Co$_{2}$FeGa in Fm$\bar{3}$m, No. 225 by r²SCAN+DMFT at 600 K with a fixed double counting -> visible light transmittance of a 10 nm metal film (DMFT) 24 %, paramagnetic gap from the DMFT optics calculation 0.0 eV, DMFT optical spectral weight below 0.5 eV relative to band theory 55 %, DMFT absorption coefficient at 5000 nm 19.8 per μm, DMFT reflectance at 5000 nm 78 %, solar absorptance α$_{s}$ of a planar surface (DMFT) 38 %; vs expt.: band gap = 0 eV (metallic, no gap)
DyFeB$_{4}$ in P2/m, No. 10 by r²SCAN+DMFT at 600 K with a fixed double counting (remark: 4f levels left out) -> visible light transmittance of a 10 nm metal film (DMFT) 31 %, paramagnetic gap from the DMFT optics calculation 0.0 eV, DMFT optical spectral weight below 0.5 eV relative to band theory 96 %, DMFT absorption coefficient at 5000 nm 23.8 per μm, DMFT reflectance at 5000 nm 83 %, solar absorptance α$_{s}$ of a planar surface (DMFT) 53 %
LiMgMn2GeAs in Pmm2 by r²SCAN+DMFT at 600 K with no U on the anions and a fixed double counting (remark: as a metal, which may be false) -> visible light transmittance of a 10 nm metal film (DMFT) 41 %, paramagnetic gap from the DMFT optics calculation 0.0 eV, DMFT optical spectral weight below 0.5 eV relative to band theory 41 %, DMFT absorption coefficient at 5000 nm 9.9 per μm, DMFT reflectance at 5000 nm 61 %, solar absorptance α$_{s}$ of a planar surface (DMFT) 59 %
MnFeB$_{3}$ in Cmcm, No. 63 by r²SCAN+DMFT at 600 K with a fixed double counting -> visible light transmittance of a 10 nm metal film (DMFT) 27 %, paramagnetic gap from the DMFT optics calculation 0.0 eV, DMFT optical spectral weight below 0.5 eV relative to band theory 70 %, DMFT absorption coefficient at 5000 nm 26.4 per μm, DMFT reflectance at 5000 nm 83 %, solar absorptance α$_{s}$ of a planar surface (DMFT) 45 %
CuFe$_{4}$AlS$_{8}$ in P$\bar{4}$, No. 81 by r²SCAN+DMFT at 600 K with no U on the anions and a fixed double counting -> visible light transmittance of a 10 nm metal film (DMFT) 51 %, paramagnetic gap from the DMFT optics calculation 0.0 eV, DMFT optical spectral weight below 0.5 eV relative to band theory 89 %, DMFT absorption coefficient at 5000 nm 20.9 per μm, DMFT reflectance at 5000 nm 79 %, solar absorptance α$_{s}$ of a planar surface (DMFT) 55 %
LiCu$_{2}$Mn$_{6}$Te$_{9}$ in P3m1, No. 156 by r²SCAN+DMFT at 600 K with no U on the anions and a fixed double counting -> visible light transmittance of a 10 nm metal film (DMFT) 42 %, paramagnetic gap from the DMFT optics calculation 0.0 eV, DMFT optical spectral weight below 0.5 eV relative to band theory 92 %, DMFT absorption coefficient at 5000 nm 17.8 per μm, DMFT reflectance at 5000 nm 76 %, solar absorptance α$_{s}$ of a planar surface (DMFT) 56 %